Calculated properties

crystal  space group  method  result  expt.
Ba4BiBr5  No. 10  HSE06  calculated least direct gap 2.05 eV  -
CsVBr4  No. 127  r2SCAN+U+rVV10  largest atomic moment 1.87 μB; magnetisation 0.00 T; lead of parallel spins over the best other order -1.4 meV per magnetic atom  -
FeTiF8  No. 65  r2SCAN+U+rVV10  calculated band gap 1.3 eV  -
CsFe2P2  No. 139  PBE  calculated band gap 0.0 eV  -
Ta2Mo2O11  No. 166  HSE06  calculated least direct gap 4.04 eV  -
NiCo2O6  P-31m  r2SCAN  largest atomic moment 0.84 μB; magnetisation 0.00 T; lead of parallel spins over the best other order -47 meV per magnetic atom  -
β-lithium iron(III) oxide  -  r2SCAN+U  volume 9 Å³ per atom  -
CASN  No. 4  HSE06  calculated least direct gap 4.77 eV  CaAlSiN3 (alloy, Cmc21): band gap = 5.0 eV